Simulation summary

## intermetallic MnFeNi$_{2}$ (I-4m2), (001)-plane biaxial strain: +3.6%, cell clamped out of plane
r2SCAN results
remark: not the ground state; doubtful
electronic density of states near the Fermi level (within about 0.2 eV): 0.462 states/eV per atom
spin polarization near the Fermi level: -36.17 %

## Hf3Co2Si3 (Cmcm)
LDA results
electronic density of states near the Fermi level (within about 0.4 eV): 0.720 states/eV per atom

## indium orthophosphate (InPO$_{4}$) (P3$_{1}$21), using the InAsO$_{4}$ cell parameters
PBEsol results
average distance from each atom to its closest neighbor: 1.630 Å
⟨d$_{NN}$⟩ (P site, 4-fold coordination): 1.549 Å

## diindium trisulfide (In$_{2}$S$_{3}$) (Cc)
r²SCAN+rVV10 results
electron effective mass m*: 0.22 m0

## Hf$_{3}$SiO$_{8}$ (Cmmm), Pmmn site ordering
SevenNet-0 (machine-learned potential) results
volume: 11.5 Å^3/atom

## 4H-carborundum (P6$_{3}$mc), (0001)-plane biaxial strain: +1.5%
GFN1-xTB (tight binding) results
harmonic mean of the directional hole effective masses: 0.781 m0
strain energy: 7.588 meV/atom
mean in-plane normal stress in the tension-positive convention: 7.005 GPa
measured: unstrained SiC (4H, P63mc): hole mass = 1 m_e (300 K)

## europium indium carbide Eu$_{4}$In$_{2}$C (I4$_{1}$/amd)
PBE+U results
lattice constant a: 5.208 Å
c-axis length: 31.14 Å

## aluminum gallium oxide Al$_{3}$GaO$_{6}$ (R3)
HSE06@PBE results
calculated E$_{g}$: 6.66 eV
measured: Al3GaO6 (alloy, R-3c): band gap = 7.88 eV (film, XPS energy-loss onset)

## PdIrSi (Amm2)
PET-OMat-S (machine-learned potential) results
enthalpy of formation: -0.51 eV atom⁻¹

## SrSnHf2O6 (P4/mmm)
PBE results
G$_{Hill}$: 89.57 GPa
VRH Young's modulus: 227.6 GPa
c$_{11}$: 329.5 GPa
c$_{12}$: 83.11 GPa
c$_{13}$: 82.22 GPa

## hafnium chromium nitride HfCrN$_{2}$ (P4/mmm)
PBE results
crystal density: 10.11 g/cm3
average distance from each atom to its closest neighbor: 2.185 Å
lattice constant a: 3.118 Å
c-axis length: 4.370 Å
⟨d$_{NN}$⟩ (Cr site, 6-fold coordination): 2.198 Å

## trigonal tellurium (P3$_{1}$21)
PBE+D3 results
remark: doubtful: so small a gap may close between the k-points
calculated E$_{g}$: 0.08 eV
measured: band gap = 0.33 eV (hexagonal)

## KNCO (R3m)
SCAN results
electron effective mass m*: 0.66 m0

## MoSSe (P6$_{3}$mc)
PBE+D3(BJ) results
volume: 18.4 Å^3/atom

## Ga$_{2}$SeS, freestanding sheet
WC results
remark: doubtful
E$_{vac}$ − E$_{VBM}$: 5.42 eV

## MnCl2 (C2/m), -1.2% biaxial strain in the (001) plane
rVV10 results
lattice constant a: 6.306 Å
b-axis lattice constant: 3.649 Å
c-axis length: 6.198 Å
crystal density: 3.116 g/cm3
average distance from each atom to its closest neighbor: 2.538 Å
smallest first-neighbour distance of chlorine: 2.538 Å
measured: unstrained MnCl2 (scacchite, R-3m): density = 3 g/cm³ (X-ray cell)

## yttrium tantalum niobium oxide Y$_{2}$TaNbO$_{8}$ (C222), under uniaxial strain of +2.4% in the [001] direction
PET-MAD-S 1.6+D3(BJ) (machine-learned potential) results
volume: 14.7 Å^3/atom

## yttrium lanthanum chloride YLaCl$_{6}$ (P-6)
PBEsol results
calculated direct gap E$_{g}$,dir: 4.024 eV

## hafnium tin oxide HfSnO$_{4}$ (Pmma), (100)-plane biaxial strain: -3%
r2SCAN results
longest center-to-vertex distance in the Sn coordination polyhedron: 2.085 Å
out-of-plane strain normal to (100): 2.152 %

## Co$_{6}$HfGe$_{3}$Si$_{3}$ (P-6m2)
MACE-MPA-0 (machine-learned potential) results
G$_{Hill}$: 103.1 GPa
VRH Young's modulus: 263.7 GPa
c$_{11}$: 323.6 GPa
c$_{12}$: 121.8 GPa
c$_{13}$: 118.4 GPa
c$_{33}$: 441.6 GPa

## PbZnO2 (P4/nmm), +3% biaxial strain in the (001) plane
PBE+D3(BJ) results
calculated E$_{g}$: 0.38 eV

## VCoAsO$_{6}$ (Cc)
PBE results
total magnetic moment per atom: 0.33 μ_B/atom

## In$_{2}$TeN (Ama2)
LDA results
crystal density: 6.038 g/cm3
average distance from each atom to its closest neighbor: 2.440 Å
lattice constant a: 6.119 Å
b-axis lattice constant: 11.44 Å
c-axis length: 11.67 Å
⟨d$_{NN}$⟩ (N site, 2-fold coordination): 2.177 Å

## NiK$_{2}$C$_{2}$O$_{6}$ (Fdd2)
PBE+U results
largest on-site spin moment: 1.780 μ_B

## WMoSeTe3, sheet
PBEsol results
remark: doubtful
E$_{vac}$ − E$_{VBM}$: 5.06 eV

## SbGaPAs (R3m)
PBEsol results
electronic density of states near the Fermi level (within about 0.2 eV): 0.233 states/eV per atom
average Fermi velocity: 4.161 10⁵ m/s

## ScBi2FeO6 (R3), +1% biaxial strain in the (0001) plane
PBEsol results
out-of-plane strain normal to (0001): -0.847 %

## Bi$_{5}$Sb$_{3}$Se$_{12}$ (Pm)
r²SCAN+D3(BJ) results
electron effective mass m*: 0.37 m0

## ZrMg$_{4}$GeO$_{8}$ (C2/m)
PBE results
electron effective mass m*: 0.36 m0

## iron(III) titanate (Fe$_{2}$TiO$_{5}$) (Cmc2$_{1}$), under uniaxial strain of -1.5% in the [100] direction
PBE results
longest center-to-vertex distance in the Ti coordination polyhedron: 2.116 Å
⟨ε$_{⊥}$⟩: 0.652 %

## Pt3NiCu8 (Pmmm), +0.75% uniaxial strain along [100]
MACE-MPA-0 (machine-learned potential) results
strain energy: 0.198 meV/atom
tension-positive uniaxial stress: 0.671 GPa

## rubidium tantalum niobium oxide Rb$_{2}$TaNbO$_{6}$ (Pmm2), external pressure of 10 GPa
PBE results
volume: 12.9 Å^3/atom